DFT results

Q: What does PW91 give for V2CSi in R-3m (+2.25% biaxial strain in the (0001) plane, other dimensions held)?
A: The mean magnitude of the group velocity on the Fermi surface is 2.879 10⁵ m/s.

Q: What does GGA-PBE give for LiCuIn2Se4 in I-4 (-2.4% biaxial strain in the (001) plane)?
A: The energy difference ΔE with respect to the unstrained lattice is 4.666 meV/atom and the direction-averaged in-plane stress σ_ip (positive for tension) is -1.221 GPa.

Task: estimate the GGA-PBE result for Cd2HgS3 in P3m1, No. 156 (ε_biax = +2% in the (0001) plane).
Answer: calculated electronic band gap 0.29 eV

Task: estimate the GGA-PBEsol result for Zr4SiO10 in R-3m.
Answer: cell volume per atom 10.3 Å^3/atom

Task: estimate the GGA-PBEsol result for α-molybdenum diboride (ε_biax = -1% in the (0001) plane) (remark: without LO-TO splitting).
Answer: top zone-centre optical mode 909 cm⁻¹

Task: estimate the r²SCAN result for Pb2ZrHfO6 in Pmm2, No. 25.
Answer: cell volume per atom 14.4 Å^3/atom

Task: estimate the PBE+D4 result for RbNaBi2O4 in C2, No. 5 (remark: doubtful: it relaxed to a cell whose proportions differ from the given one's by over 8%).
Answer: calculated electronic band gap 1.65 eV

Q: What does GGA-PBEsol give for a 2D slab of Bi2InSbTe6 (remark: doubtful)?
A: The E_vac − E_CBM is 4.80 eV.

Task: estimate the GGA-PBE result for PtRu2GaAl2 in Cmmm, No. 65 (5 GPa).
Answer: lattice parameter along the a axis 4.209 Å, lattice parameter b 12.59 Å, c-axis lattice parameter 3.082 Å, crystal density 10.59 g/cc, avg. NN distance r_NN 2.571 Å and shortest center-to-vertex distance in the Ga coordination polyhedron 2.558 Å

Q: What does GGA-PBE give for CoNiO2 in R-3m (+2.4% biaxial strain in the (11-20) plane)?
A: The electronic density of states near the Fermi level (within about 0.2 eV) is 0.647 states/eV per atom, the mean magnitude of the group velocity on the Fermi surface is 1.264 10⁵ m/s, the degree of spin polarisation around E_F is -99.79 %, the largest atomic spin magnetic moment is 2.381 μB, the energy difference ΔE with respect to the unstrained lattice is 8.289 meV/atom and the direction-averaged in-plane stress σ_ip (positive for tension) is 6.234 GPa.

Task: estimate the HSE06@PBE result for matlockite (PbFCl) in P4/nmm, No. 129.
Answer: calculated electronic band gap 4.45 eV
As measured, it has a band gap of 5.2 eV (single crystal, reflection spectroscopy).

Q: What does r²SCAN give for Na9Sn4 in Cmcm, No. 63 (ε_biax = +3% in the (001) plane)?
A: The cell volume per atom is 29.6 Å^3/atom.
Measurements on unstrained Na9Sn4 (Cmcm) find a volume of 28.99 Å³/atom (diffraction).